Simulation summary

Formula  Space group  Case  Functional  Remark  Result  experiment
Co1 Cu2 Ir1 Pt2  C2/m  -  r2SCAN  -  DOS within ~0.2 eV of EF 0.638 states/eV per atom; spin polarization near the Fermi level -41.14 %; largest on-site spin moment 2.138 μ_B  -
SnTe  I4/mmm  -  LDA  -  DOS within ~0.2 eV of EF 0.189 states/eV per atom; Fermi-surface average of vF 5.002 10⁵ m/s  -
F1 I2 La1  R3m  -  r2SCAN  -  hole effective mass (harmonic mean over directions) 0.772 m₀  -
Mn3 V4  R-3m  -  SG4  -  volume 11.7 Å^3/atom  -
Sb8 Se9  R-3m  +2% biaxial strain in the (0001) plane  r2SCAN+D3(BJ)  -  strain-induced change in total energy 5.690 meV per atom; direction-averaged in-plane stress σip (positive for tension) 1.640 GPa  -
Hf1 O8 Sn3  Cmmm  -2.25% biaxial strain in the (100) plane, other dimensions held  PBEsol  -  strain-induced change in total energy 23.53 meV per atom; direction-averaged in-plane stress σip (positive for tension) -13.95 GPa  -
Cd5 Hg2 Te7  R3m  -  r2SCAN  -  unit cell dimension a 4.644 angstrom; unit cell dimension c 79.48 angstrom; ρ_calc 6.229 g cm⁻³; average nearest-neighbour interatomic distance 2.841 angstrom; shortest Cd–neighbor distance in the first coordination shell 2.839 angstrom; longest Cd bond length in the first coordination shell 2.845 angstrom  -
C1 N2 Zn1  R-3m  -2% uniaxial strain along [1-100]  HSE06  -  theoretical band gap 3.26 eV  unstrained C1 N2 Zn1 (I-42d): band gap = 4.32 eV (indirect gap)
Au2 Bi1 Ni6 Sb1 Sn4  P1  -  PET-OMat-S (machine-learned potential)  -  formation energy from the elements -0.15 eV per atom  -
Pt6 Si1 Sr2  C2/m  +3% uniaxial strain along [100]  SCAN+rVV10  -  DOS within ~0.2 eV of EF 0.330 states/eV per atom  -
Pb2 Sr1 Te3  Immm  -  LDA  -  bulk elastic modulus 47 GPa  -
Ti5Al  Cmmm  -1.6% biaxial strain in the (001) plane  r2SCAN  -  longest Ti bond length in the first coordination shell 2.900 angstrom; (001) out-of-plane strain 1.858 %  -
Cd2 S1 Se1 Te2 Zn2  Amm2  -1.6% biaxial strain in the (001) plane  PBEsol  -  electron effective mass m* 0.07 m₀  -
Cs2AgRhF6  Fm-3m  -  HSE06  -  theoretical band gap 3.72 eV  -
Mg1 Se2 Zn1  P1  -  PBEsol  -  theoretical band gap 1.71 eV  -
Mo  P6/mmm  -  PET-OMat-S (machine-learned potential)  doubtful: the cell is unstable against strain in DFT  elastic modulus C11 281.3 GPa; elastic modulus C12 206.9 GPa; elastic modulus C13 142.2 GPa; elastic modulus C33 491.1 GPa; elastic modulus C44 -42.62 GPa  -
TiNb2In  P42/mmc  -  HISS  -  DOS within ~0.2 eV of EF 0.889 states/eV per atom  -
Ru7Mo3  P-6m2  -  r2SCAN  -  theoretical band gap 0.00 eV  -
Mn1 Sn2  I4/mcm  +1.6% uniaxial strain along [001]  PBEsol  -  DOS within ~0.2 eV of EF 0.556 states/eV per atom; spin polarization near the Fermi level -32.11 %; largest on-site spin moment 2.253 μ_B; magnetocrystalline anisotropy per atom (positive favours an easy axis over an easy plane) -0.147 meV per atom; uniaxial magnetocrystalline anisotropy constant Ku (positive for easy axis) -1.242 MJ/m³; orbital moment m_orb of the most strongly magnetic element 0.036 μ_B  unstrained Mn1 Sn2 (CuAl2 (C16) type, I4/mcm): ordered moment = 2.36 μB (for Mn, 77 K, neutron diffraction)
Cr1 Hf2 Mo1 N2  Amm2  -  r2SCAN  -  theoretical band gap 0.00 eV  -
KGaPbS4  I-4  -  PBEsol  -  Debye temperature ΘD from the average sound velocity 163.7 K  -
LaY3Zn3Ga  R3m  R3m order with 25% unlike pairs  r2SCAN  -  formation energy from the elements -0.45 eV per atom  -
Al2 As2 Ga3 In1 Sb4  P1  P1 order with 43% unlike pairs  PBE0  -  theoretical band gap 1.50 eV  -
C4H5N3Se  P-1  at 1.5 GPa  rVV10  doubtful: the cell isn't fully relaxed; without LO-TO splitting  top zone-centre optical mode 3138 cm^-1  -